C24H8 (Cmc21): theory against experiment

Volume: lab: 12.82 Å³/atom (156 K, diffraction) | calculated: r²SCAN+rVV10 12.36 Å³/atom